Simulation summary

crystal  space group  system  theory  remark  result  measured
WMo<sub>3</sub>Se<sub>6</sub>Te<sub>2</sub>  P-6m2, #187  -  HSE06  -  calculated maximum gap around the Fermi energy 0.984 eV; calculated ε(lowest unoccupied) − ε(highest occupied) 0.984 eV  -
MgMnO<sub>2</sub>  C2/m, #12  neutral vacant Mg site (Vac<sub>Mg</sub>), 32-atom simulation cell  SOGGA11  doubtful  calculated maximum gap around the Fermi energy 0.210 eV  -
CuZnP<sub>2</sub>O<sub>7</sub>  C2, #5  F at the O position (F<sub>O</sub>) (site 1 of 4), 1 in every 28 substituted  r²SCAN+rVV10  -  calculated maximum gap around the Fermi energy 2.270 eV  -
Sb2Se2Te  R3m  Fe substituting for Sb (next to 3 Se and 3 Te), 1 in 14  HSE06  -  calculated maximum gap around the Fermi energy 0.707 eV; calculated ε(lowest unoccupied) − ε(highest occupied) 0.707 eV; cell spin magnetic moment 5 μB; maximum local spin moment 3.878 μB  -
Pb2SeTe  Pmn21  Sb substituting for Te, 1 in 8  HSE06  -  calculated maximum gap around the Fermi energy 0.535 eV; calculated ε(lowest unoccupied) − ε(highest occupied) 0.000 eV  undoped PbSe0.5Te0.5 (alloy, Fm-3m): band gap = 0.3 eV (300 K, optical gap)
Y<sub>2</sub>Sc<sub>5</sub>InN<sub>8</sub>  P4/mmm, #123  neutral vacant Sc site (Vac<sub>Sc</sub>) (site 1 of 2), 32-atom simulation cell  PBEsol  doubtful: the moment doesn't fit the electron count, so bands are partly filled on this k-mesh  calculated maximum gap around the Fermi energy 0.438 eV; calculated ε(lowest unoccupied) − ε(highest occupied) 0.000 eV  -
MgSc2MnO6  R-3  Ca substituting for Mg, 1 in 4  HSE06  -  calculated maximum gap around the Fermi energy 3.869 eV; calculated ε(lowest unoccupied) − ε(highest occupied) 3.869 eV; cell spin magnetic moment 12 μB; maximum local spin moment 2.769 μB  -
Sr<sub>3</sub>ScRhO<sub>6</sub>  R-3c, #167  Ag at the Sr position (Ag<sub>Sr</sub>), 1 in every 12 substituted  HSE06  -  calculated maximum gap around the Fermi energy 3.458 eV; calculated ε(lowest unoccupied) − ε(highest occupied) 0.081 eV; cell spin magnetic moment 1 μB; maximum local spin moment 0.274 μB  -
Dion–Jacobson CsBiNb2O7  -  S on the O site (SO) (site 4 of 4), 7.14% S-doped  PBEsol0  -  calculated maximum gap around the Fermi energy 3.189 eV; calculated ε(lowest unoccupied) − ε(highest occupied) 3.189 eV  -
Ga3Al4As7  Imm2  Te substituting for As (site 2 of 4), 1 in 14  AM05  -  calculated maximum gap around the Fermi energy 1.193 eV; calculated ε(lowest unoccupied) − ε(highest occupied) 0.000 eV  -
MgZnSi<sub>2</sub>O<sub>6</sub>  C2/c, #15  Al at the Zn position (Al<sub>Zn</sub>), 1 in every 4 substituted  r²SCAN+D3(BJ)  -  calculated maximum gap around the Fermi energy 4.566 eV; calculated ε(lowest unoccupied) − ε(highest occupied) 0.000 eV  -
RbYTl2Cl6  R3  neutral Cu interstitial, 30-atom cell  PBEsol  -  calculated maximum gap around the Fermi energy 1.946 eV; calculated ε(lowest unoccupied) − ε(highest occupied) 0.000 eV  -
zinc telluride  F-43m, #216  S at the Te position (S<sub>Te</sub>), 3.7% S substitution  DD-RSH-CAM  -  calculated maximum gap around the Fermi energy 2.341 eV; calculated ε(lowest unoccupied) − ε(highest occupied) 2.341 eV  undoped ZnTe (F-43m): band gap = 2.26 eV (bulk)
wolframite-type magnesium tungstate  P2/c, #13  Rh at the Mg position (Rh<sub>Mg</sub>), 1 in every 4 substituted  HSE06  doubtful  calculated maximum gap around the Fermi energy 1.174 eV  undoped MgWO4 (P2/c): band gap = 4.95 eV (77 K, excitation threshold of thermally stimulated luminescence)
Mg2Pb3S3Se2  C2/m  As substituting for S (next to 3 Mg and 3 Pb), 1 in 9  HSE06  -  calculated maximum gap around the Fermi energy 0.726 eV; calculated ε(lowest unoccupied) − ε(highest occupied) 0.000 eV  -
Pb7S4Se3  C2/m  -  HSEsol  -  calculated maximum gap around the Fermi energy 0.689 eV; calculated ε(lowest unoccupied) − ε(highest occupied) 0.689 eV  -
MgZn<sub>2</sub>S<sub>3</sub>  P6<sub>3</sub>mc, #186  neutral vacant Zn site (Vac<sub>Zn</sub>) (site 2 of 2), 36-atom simulation cell  HSE06  doubtful: the moment doesn't fit the electron count, so bands are partly filled on this k-mesh  calculated maximum gap around the Fermi energy 2.946 eV; calculated ε(lowest unoccupied) − ε(highest occupied) 0.000 eV; cell spin magnetic moment 1 μB; maximum local spin moment 0.463 μB  -
MgCd<sub>2</sub>Zn<sub>3</sub>S<sub>6</sub>  Cm, #8  -  HSE06  -  calculated maximum gap around the Fermi energy 2.953 eV; calculated ε(lowest unoccupied) − ε(highest occupied) 2.953 eV  -
delafossite LaCuO<sub>2</sub>  R-3m, #166  Na at the La position (Na<sub>La</sub>), 1 in every 8 substituted  r2SCAN  -  calculated maximum gap around the Fermi energy 2.663 eV; calculated ε(lowest unoccupied) − ε(highest occupied) 0.000 eV  -
LuH2O2Cl  P21/m  neutral O vacancy (site 1 of 2), 24-atom cell  DD-PBE0  -  calculated maximum gap around the Fermi energy 7.232 eV; calculated ε(lowest unoccupied) − ε(highest occupied) 7.232 eV  -
beta-CuCNS  R3m, #160  I at the S position (I<sub>S</sub>), 1 in every 8 substituted  HSE06  -  calculated maximum gap around the Fermi energy 1.908 eV; calculated ε(lowest unoccupied) − ε(highest occupied) 1.908 eV; cell spin magnetic moment 1 μB; maximum local spin moment 0.469 μB  undoped CuCNS (beta, hexagonal (rhombohedral), R3m): band gap = 3.6 eV (powder, UV-visible absorption)
Cd<sub>4</sub>Hg<sub>3</sub>Se<sub>3</sub>Te<sub>4</sub>  Cm, #8  neutral vacant Te site (Vac<sub>Te</sub>) (site 4 of 4), 42-atom simulation cell  PBE0  doubtful  calculated maximum gap around the Fermi energy 1.189 eV; calculated ε(lowest unoccupied) − ε(highest occupied) 1.189 eV  -
Ag<sub>2</sub>Cu<sub>2</sub>TiS<sub>4</sub>  I-42m, #121  Sb at the S position (Sb<sub>S</sub>), 1 in every 16 substituted  r2SCAN  -  calculated maximum gap around the Fermi energy 1.224 eV; calculated ε(lowest unoccupied) − ε(highest occupied) 0.000 eV  -
MgHfN<sub>2</sub>  R-3m, #166  Si at the N position (Si<sub>N</sub>), 1 in every 14 substituted  PBE0  doubtful: a hybrid seldom loses a moment, so this one has probably kept a false state from its start  calculated maximum gap around the Fermi energy 0.867 eV; calculated ε(lowest unoccupied) − ε(highest occupied) 0.000 eV; cell spin magnetic moment 0.000 μB; maximum local spin moment 0.000 μB  -
chalcopyrite magnesium silicon phosphide  -  Sb at the Mg position (Sb<sub>Mg</sub>), 1 in every 16 substituted  HSE06  -  calculated maximum gap around the Fermi energy 0.561 eV; maximum local spin moment 0.156 μB  undoped MgSiP2 (I-42d): band gap = 2.2 eV
pyrochlore lutetium pyrogermanate  Fd-3m, #227  Al at the Ge position (Al<sub>Ge</sub>), 1 in every 8 substituted  BEEF-vdW  -  calculated maximum gap around the Fermi energy 3.765 eV; calculated ε(lowest unoccupied) − ε(highest occupied) 0.000 eV  -
stannite CZTS  -  -  evGW0@r²SCAN  -  calculated maximum gap around the Fermi energy 0.564 eV; calculated ε(lowest unoccupied) − ε(highest occupied) 0.564 eV  -
YGaO<sub>3</sub>  C2/c, #15  neutral vacant O site (Vac<sub>O</sub>) (site 1 of 3), 40-atom simulation cell  PBEsol  -  calculated maximum gap around the Fermi energy 2.451 eV; calculated ε(lowest unoccupied) − ε(highest occupied) 2.451 eV  -
Ga<sub>2</sub>AlAs<sub>3</sub>  R3, #146  -  DD-r²SCANH  -  calculated maximum gap around the Fermi energy 1.648 eV; calculated ε(lowest unoccupied) − ε(highest occupied) 1.648 eV  -
Sn2TiO4  P42/mbc  As substituting for Ti, 1 in 4  HSE06  doubtful: the k-mesh, or the interpolation on it, may be too coarse  calculated maximum gap around the Fermi energy 0.808 eV; cell spin magnetic moment 0.000 μB; maximum local spin moment 0.000 μB  Sn2TiO4 (P42/mbc): optical gap = 1.5 eV (roughly, the onset of the photovoltage, at an unstated temperature, by surface photovoltage spectroscopy, on a powder)
YAlCO  P6<sub>3</sub>mc, #186  Si at the C position (Si<sub>C</sub>), 1 in every 8 substituted  rMGGAC  -  calculated maximum gap around the Fermi energy 1.202 eV; calculated ε(lowest unoccupied) − ε(highest occupied) 1.202 eV  -
LiScTi<sub>2</sub>O<sub>6</sub>  R3, #146  Hf at the Ti position (Hf<sub>Ti</sub>) (6-fold site), 1 in every 8 substituted  HSE06  -  calculated maximum gap around the Fermi energy 5.046 eV; calculated ε(lowest unoccupied) − ε(highest occupied) 5.046 eV  -